Simulation summary

Within HISS, Cr3N in P-6m2 (remark: doubtful) is found to have a mean atomic volume of 12.4 Å^3/atom.
Within DFT-PBEsol, ZrScPSe in R3m, no. 160 (remark: without LO-TO splitting) is found to have a highest phonon wavenumber at q = 0 (without LO–TO splitting) of 385 cm^-1.
Within GW (G0W0@r²SCAN), Cd2BeTe3 in P3m1, no. 156 (+2.4% (0001) biaxial strain, out-of-plane dimension fixed) is found to have a computed lowest direct band-gap energy E_dir of 2.002 eV.
AuBiS2 in R-3m (+0.75% biaxial strain in the (0001) plane) was studied in N12 (remark: without LO-TO splitting), where its highest phonon wavenumber at q = 0 (without LO–TO splitting) equals 387 cm^-1.
trinickel aluminide in I4/mmm, no. 139 was studied in DFT-PBEsol, where its formation energy from the elements equals -0.41 eV/atom. Experiment gives Ni3Al (Cu3Au type, Pm-3m) a formation enthalpy of -37.6 kcal/mol.
Within DFT-r2SCAN, ScTiZr6Cu4 in I4mm (-2.4% biaxial strain in the (001) plane) (remark: without LO-TO splitting) is found to have a highest phonon wavenumber at q = 0 (without LO–TO splitting) of 263 cm^-1.
MgZrPtAg in F-43m was studied in DFT-PBEsol, where its elastic stiffness coefficient c44 equals 52.98 GPa, its polarization-averaged intraband plasma energy equals 4.464 eV, its ρ × λ (directional average) equals 11.44 10⁻¹⁶ Ω m², its Poisson's ratio (Voigt–Reuss–Hill average) equals 0.370, its speed of sound (longitudinal, polycrystalline) equals 4.322 km s⁻¹ and its transverse acoustic velocity v_T in polycrystalline form equals 1.960 km s⁻¹.
Within r²SCAN+D3(BJ)-ATM+SOC, silver tetrachloroaurate in C2/c, no. 15 (biaxially strained by +1% in the (001) plane) is found to have a strain energy per atom of 0.232 meV/atom and a mean in-plane normal stress in the tension-positive convention of 0.143 GPa.
V8Rh in I4/mmm (+2.4% uniaxial strain along [001]) was studied in r²SCAN+SOC, where its density of states within about 0.2 eV of the Fermi energy equals 1.073 states/eV per atom.
PdMoTi2 in P4/mmm, no. 123 was studied in vdW-DF3-opt1, where its density of states within about 0.2 eV of the Fermi energy equals 0.670 states/eV per atom and its average electron speed at the Fermi level equals 3.205 10⁵ m/s.
AlAgPtW in F-43m, no. 216 was studied in SevenNet-l3i5 (machine-learned potential), where its lowest Γ-point phonon frequency excluding acoustic modes (imaginary reported as negative) equals 28.81 cm^-1.
TiSrP2O8 in P-3, no. 147 was studied in SevenNet-l3i5 (machine-learned potential), where its mean atomic volume equals 13.2 Å^3/atom. In the lab, TiSrP2O8 (C2/c) shows a volume of 12.90 Å³/atom (293 K, diffraction).
Within DFT-r2SCAN, PdAu2SrGe in Imm2, no. 44 is found to have an electron-phonon resistivity at 300 K of 32.0 μΩ·cm.
Within DFT (LDA), A15 niobium-germanium (+1.5% uniaxial strain parallel to [110]) is found to have a mean atomic volume of 16.3 Å^3/atom. Experimentally, unstrained Nb3Ge (Pm-3n) has a volume of 17.25 Å³/atom (diffraction).
Within DFT-r2SCAN, Ti2TaN3 in P63mc, no. 186 (lattice parameters set to TaW2N3 values) is found to have an average nearest-neighbour interatomic distance of 1.992 Å and a mean Ti-site bond distance (CN = 4) of 1.992 Å.
Within DFT-PBEsol, 3C-silver is found to have a mean atomic volume of 16.6 Å^3/atom. Measurements on it find a volume of 16.87 Å³/atom (diffraction).